Simulation summary

Task: estimate the r2SCAN meta-GGA result for Ta4CoRh (space group #216) (remark: not the ground state; doubtful).
Answer: formation energy per atom 0.57 eV per atom

Task: estimate the DFT (PBEsol) result for Ag2HgPbS2Te2 (space group #5) (uniaxially strained by +1% along [010]).
Answer: near-Fermi-level density of states (DOS, window half-width ≈ 0.2 eV) 0.253 states/eV per atom, E(ε) − E(0) 0.161 meV per atom and uniaxial stress (tension positive) 0.178 GPa

Task: estimate the PET-OMAD-S (machine-learned potential) result for YZnGa (space group #44) (remark: without LO-TO splitting).
Answer: highest phonon wavenumber at q = 0 (without LO–TO splitting) 223 cm-1

Q: What does r²SCAN+D3(BJ) give for C16H11BrO (space group #14) (pressurized to 3 GPa) (remark: doubtful: the cell isn't fully relaxed)?
A: The atomic volume is 8.8 Å3/atom.
As measured, C16H11BrO (P21/c) at ambient pressure has a volume of 10.64 Å³/atom (153 K, diffraction).

Task: estimate the DFT (PBEsol) result for Rb2Al2As2O (space group #12).
Answer: atomic volume 23.7 Å3/atom

Q: What does WC give for ordered Hf0.75Ti0.25Fe (space group #123)?
A: The near-Fermi-level density of states (DOS, window half-width ≈ 0.2 eV) is 0.431 states/eV per atom.

Q: What does GFN1-xTB (tight binding) give for NbPt2SSe5 (space group #156) (pressurized to 1 GPa)?
A: The atomic volume is 17.6 Å3/atom.

Task: estimate the r2SCAN meta-GGA result for KIrSe2 (space group R-3m) (on the lattice of KIrS2).
Answer: me* 0.33 m_e

Task: estimate the HSE06 hybrid DFT result for MnIn2Al6 (space group #190).
Answer: theoretical bandgap 0.00 eV

Q: What does DFT-LDA give for lanthanum orthoferrite (space group #74) (remark: doubtful: it includes the strain energy of another functional's geometry)?
A: The ΔE relative to P4/mbm is 6.230 meV per atom.

Q: What does vdW-DF2 give for Ni3GeSe4 (space group #42)?
A: The near-Fermi-level density of states (DOS, window half-width ≈ 0.4 eV) is 0.778 states/eV per atom.

Task: estimate the r2SCAN meta-GGA result for Pd5S5O3 (space group #8) (in the Ni5S5O3 lattice).
Answer: near-Fermi-level density of states (DOS, window half-width ≈ 0.4 eV) 0.361 states/eV per atom

Task: estimate the HSE06+BSE result for Cs2SrBe2F8 (space group #166).
Answer: binding energy E_bind of the lowest momentum-direct exciton 1.452 eV, lowest bright exciton energy 7.650 eV and RI at 589 nm (incl. excitons) 1.509

Task: estimate the EAM (force field) result for Ti2PtAl3 (space group Cmmm) (+1.5% shear strain between [100] and [010]) (remark: doubtful: it relaxed to a cell whose proportions differ from the given one's by over 8%).
Answer: E(ε) − E(0) 0.418 meV per atom and tangential stress 0.532 GPa

Task: estimate the DFT-LDA result for alpha-boron trioxide (space group #152) (uniaxially strained by -3% along [0001]).
Answer: me* 1.74 m_e

Task: estimate the DFT-LDA result for Cu3Au-type SnNi3.
Answer: formation energy per atom -0.24 eV per atom
In experiments on SnNi3 (P63/mmc), the formation enthalpy is -97.3 kJ/mol, or -0.252 eV/atom (298 K).

Q: What does DFT (PBEsol) give for Ta3Mo2CN4 (space group #156) (remark: without LO-TO splitting)?
A: The highest phonon wavenumber at q = 0 (without LO–TO splitting) is 707 cm-1.

Q: What does GFN1-xTB (tight binding) give for CuPt-ordered GaP0.5As0.5 (pressurized to 0.5 GPa) (remark: without LO-TO splitting)?
A: The highest phonon wavenumber at q = 0 (without LO–TO splitting) is 307 cm-1.

Q: What does DFT (PBEsol) give for gallium antimonide?
A: The incompressibility is 52 GPa.
Experiment gives GaSb (F-43m) a bulk modulus of 55 GPa (crystalline).

Task: estimate the WC result for D024 TiPt3 (space group #194).
Answer: near-Fermi-level density of states (DOS, window half-width ≈ 0.4 eV) 0.561 states/eV per atom

Task: estimate the GFN1-xTB (tight binding) result for Pt8Al (space group #139).
Answer: frequency of the lowest Γ-point optical mode (negative values denote imaginary frequencies) 74.17 cm-1

Q: What does r2SCAN meta-GGA give for LuCoGe3 (space group #107)?
A: The atomic volume is 17.1 Å3/atom.

Q: What does r2SCAN meta-GGA give for MgNi5Sn (space group #123)?
A: The single-crystal elastic constant C33 is 218.0 GPa, the single-crystal elastic constant C44 is 76.36 GPa and the Poisson's ratio (Hill) is 0.356.

Q: What does PBEsol+DMFT give for MnAu6Ag2 (space group C2/m) (-2.4% biaxial strain in the (100) plane)?
A: The theoretical bandgap is 0.00 eV.

Task: estimate the r²SCAN+rVV10 result for Cd2HgSSe2 (space group #164).
Answer: theoretical bandgap 0.00 eV

Task: estimate the HSE06 hybrid DFT result for Fr9Bi2Sb (space group #71) ((010) biaxial strain, ε = -1.5%).
Answer: theoretical min. direct gap 0.469 eV, E(ε) − E(0) 0.431 meV per atom and average in-plane stress (tensile positive) -0.083 GPa

Q: What does rVV10 give for C10H8Br2Cl2N2Pt (space group P-1)?
A: The frequency of the lowest Γ-point optical mode (negative values denote imaginary frequencies) is 39.96 cm-1.

Task: estimate the B1WC result for Mg2CdO3 (space group #10).
Answer: theoretical bandgap 2.94 eV

Q: What does SCAN+rVV10 give for Mg2CdZnTe4 (space group #5)?
A: The me* is 0.15 m_e.

Q: What does SCAN give for wolframite-type MgWO4 (space group P2/c) (-1.5% uniaxial strain along [010])?
A: The E(ε) − E(0) is 1.591 meV per atom and the uniaxial stress (tension positive) is -2.936 GPa.

Task: estimate the HSE06+D3 result for InGa3Al4Se8 (space group P3m1).
Answer: theoretical bandgap 1.60 eV

Task: estimate the DFT (PBEsol) result for SrLi6Zn4 (space group P-6m2).
Answer: incompressibility 28 GPa